Calculated properties

Task: estimate the HSE06@PBE result for ordered Ta₀.₅Nb₀.₅N (No. 44) ((001) in-plane biaxial strain of -3%) (remark: doubtful: the step to a band edge, which was taken from another method's bands, may not hold here).
Answer: calculated Eg^dir 1.549 eV

Task: estimate the ωB97X result for Li₂MgF₄ (No. 65).
Answer: calculated Eg^dir 15.27 eV

Q: What does GW (G₀W₀@HSE06) give for Li₂CaGeSe₄ (No. 121)?
A: The calculated Eg^dir is 2.760 eV.

Task: estimate the DFT-LDA result for Al₆AsP₅ (No. 8) (-1% [001] uniaxial strain).
Answer: calculated Eg^dir 1.652 eV

Q: What does DFT-LDA give for CuAlTe2 (I-42d) (-2.25% uniaxial strain along [001])?
A: The calculated Eg^dir is 0.986 eV.
When unstrained CuAlTe2 (I-42d) is measured, the band gap is 2.06 eV (approximate).

Task: estimate the MGGAC result for C₆Cl₂N₄S₂ (No. 14) (P = 4 GPa).
Answer: calculated Eg^dir 1.367 eV

Q: What does B3LYP give for La₂CdPtO₆ (No. 148)?
A: The calculated Eg^dir is 3.813 eV.

Task: estimate the HSEsol result for Mg₂HgZn₂Te₅ (No. 119).
Answer: calculated Eg^dir 1.710 eV

Q: What does HSE give for Ra2Sr2SiGe (P-4m2) (on the lattice of Ba2Sr2SiGe)?
A: The calculated Eg^dir is 0.440 eV.

Task: estimate the DSH result for C₅H₃BrN₂Se₂ (No. 1) (P = 4 GPa).
Answer: calculated Eg^dir 3.808 eV

Q: What does PBE0 give for alpha-B (R-3m) (+1.6% biaxial strain in the (11-20) plane)?
A: The calculated Eg^dir is 3.176 eV.
Measurements on B (amorphous) find a smallest direct gap of 2.08 eV (298 K, onset of direct absorption, tentative assignment, 0.37 um film, optical absorption).

Task: estimate the evGW0@PBEsol result for GeSn₄S₇Se₃ (No. 156) (keeping the ZrSn₄S₇Se₃ lattice).
Answer: calculated Eg^dir 1.346 eV

Q: What does r2SCAN+rVV10 give for C₆H₁₆Cu₂N₂O₁₂ (No. 2) (P = 1.5 GPa)?
A: The calculated Eg^dir is 0.479 eV.

Task: estimate the r2SCAN+D3(BJ)-ATM+SOC result for CH4N2S (Pmc21).
Answer: calculated Eg^dir 3.720 eV

Task: estimate the HISS result for Ga₄AlInN₆ (No. 65).
Answer: calculated Eg^dir 3.523 eV

Task: estimate the DSH+SOC result for gamma-TeO₂ (No. 19) (-1% [001] uniaxial strain).
Answer: calculated Eg^dir 5.366 eV and median optical excitation energy 8.822 eV
As measured, unstrained TeO2 (alpha-TeO2 (paratellurite), P41212) has a smallest direct gap of 3.79 eV (powder, diffuse reflectance spectroscopy).